Simulation summary

CaYSe₂ [P4/mmm], S(Se) (next to 4 Ca and 2 Y), 12.5% S by r²SCAN -> a-axis length 4.098 Å, c-axis lattice parameter 5.789 Å, ⟨d_NN⟩ (dopant site, 6-fold coordination) 2.850 Å, relative change in volume per atom -1.423 %
V₁₅W [Cmmm] by r²SCAN -> a-axis length 5.980 Å, lattice parameter b 8.499 Å, c-axis lattice parameter 8.452 Å
purple plague (AuAl₂), Ga(Al), 1 in 16 by r²SCAN -> a-axis length 6.009 Å, ⟨d_NN⟩ (dopant site, 4-fold coordination) 2.625 Å, relative change in volume per atom 0.135 %
Al₃As₂Sb [Pmn2₁], Zn(Al) (next to 4 As), 2.78% Zn by r²SCAN -> a-axis length 4.099 Å, lattice parameter b 12.45 Å, c-axis lattice parameter 5.849 Å, ⟨d_NN⟩ (dopant site, 4-fold coordination) 2.480 Å, relative change in volume per atom -0.201 %
MgZn₅SSe₅ [Cm], Ga(Zn) (site 1 of 5), 1 in 15 by r²SCAN -> a-axis length 17.54 Å, lattice parameter b 4.023 Å, c-axis lattice parameter 8.050 Å, ⟨d_NN⟩ (dopant site, 4-fold coordination) 2.560 Å, relative change in volume per atom 1.272 %
Cr₂B [I4/mcm], Fe(Cr), 1 in 16 by r²SCAN -> a-axis length 5.103 Å, c-axis lattice parameter 4.226 Å, ⟨d_NN⟩ (dopant site, 15-fold coordination) 2.496 Å, relative change in volume per atom -0.677 %
Hf5TaFe4 [P4/mmm] by r²SCAN -> a-axis length 3.130 Å, c-axis lattice parameter 16.54 Å, mass per unit volume 13.29 g cm⁻³, nearest-neighbor distance averaged over all atoms 2.735 Å, separation of the closest pair of atoms 2.702 Å
Pb5S3Se2 [C2/m], P substituting for S (site 1 of 2), 1 in 9 by GGA-PBEsol -> a-axis length 14.07 Å, lattice parameter b 4.210 Å, c-axis lattice parameter 10.31 Å, ⟨d_NN⟩ (dopant site, 6-fold coordination) 2.884 Å, relative change in volume per atom -0.737 %
V3Co [Pm-3n], Re substituting for Co, 1 in 8 by r²SCAN -> a-axis length 4.640 Å, ⟨d_NN⟩ (dopant site, 12-fold coordination) 2.626 Å, relative change in volume per atom 1.569 %
TaNi₄P₂ [P4₂/mnm] by r²SCAN -> a-axis length 6.786 Å, c-axis lattice parameter 3.498 Å
Ge₂Si₇C [Imm2], Sn(Ge) (next to 2 C and 2 Si), 25% Sn by r²SCAN -> a-axis length 3.744 Å, lattice parameter b 3.787 Å, c-axis lattice parameter 26.69 Å, ⟨d_NN⟩ (dopant site, 4-fold coordination) 2.414 Å, relative change in volume per atom 2.312 %
Ba2Nb5O9 [P4/mmm], Ta substituting for Ba, 1 in 4 by GGA-PBEsol -> a-axis length 4.162 Å, c-axis lattice parameter 12.06 Å, relative change in volume per atom -0.402 %
Ru₂Ir₂Co [Immm] by GGA-PBEsol -> a-axis length 2.659 Å, lattice parameter b 3.727 Å, c-axis lattice parameter 13.15 Å, mass per unit volume 16.44 g cm⁻³, nearest-neighbor distance averaged over all atoms 2.534 Å, average distance from Ir to its 12 nearest neighbors 2.672 Å
TbNiAl₂ [Cmcm] by GGA-PBEsol -> a-axis length 4.038 Å, lattice parameter b 9.979 Å, c-axis lattice parameter 6.833 Å, mass per unit volume 6.552 g cm⁻³, nearest-neighbor distance averaged over all atoms 2.520 Å, separation of the closest pair of atoms 2.440 Å; vs expt.: a = 4.042, b = 10.263, c = 6.893 Å (polycrystal, X-ray powder diffraction, on the paper's own axes)
Ca₂RuZn₃ [R-3m] by r²SCAN -> a-axis length 5.436 Å, c-axis lattice parameter 13.07 Å
ZrPdIn₅ [P4/mmm] by r²SCAN -> a-axis length 4.652 Å, c-axis lattice parameter 7.168 Å
Y4Ni6TlInGe8 [I-42m] by r²SCAN (remark: doubtful: the k-mesh, or the interpolation on it, may be too coarse) -> a-axis length 5.788 Å, c-axis lattice parameter 20.61 Å
Pt₅Al₃ [Pbam], Pd(Pt) (next to 5 Al and 7 Pt), 1 in 20 by r²SCAN -> a-axis length 5.423 Å, lattice parameter b 10.77 Å, c-axis lattice parameter 3.974 Å, ⟨d_NN⟩ (dopant site, 12-fold coordination) 2.761 Å, relative change in volume per atom -0.129 %
BaPd₅Au₇ [Imm2] by r²SCAN -> a-axis length 5.508 Å, lattice parameter b 9.345 Å, c-axis lattice parameter 9.339 Å
Pb2CdSSe2 [Imm2] by r²SCAN -> a-axis length 4.169 Å, lattice parameter b 6.017 Å, c-axis lattice parameter 12.59 Å, mass per unit volume 7.537 g cm⁻³, nearest-neighbor distance averaged over all atoms 2.884 Å, separation of the closest pair of atoms 2.742 Å
FeIr₂Zn [P4/mmm], Cd(Zn), 1 in 8 by GGA-PBEsol -> a-axis length 2.717 Å, c-axis lattice parameter 7.192 Å, ⟨d_NN⟩ (dopant site, 12-fold coordination) 2.751 Å, relative change in volume per atom 1.314 %
SrAcFeO4 [I4mm] by r²SCAN -> a-axis length 3.887 Å, c-axis lattice parameter 13.11 Å
Sr₂OsO₆ [P-3], Na(Sr), 1 in 6 by r²SCAN -> a-axis length 5.500 Å, c-axis lattice parameter 4.356 Å, ⟨d_NN⟩ (dopant site, 12-fold coordination) 2.780 Å, relative change in volume per atom -0.237 %
Hf₃Zr₃ZnBi₂ [P31m], P(Bi), 1 in 12 by r²SCAN -> a-axis length 7.666 Å, c-axis lattice parameter 3.885 Å, ⟨d_NN⟩ (dopant site, 9-fold coordination) 2.893 Å, relative change in volume per atom -1.319 %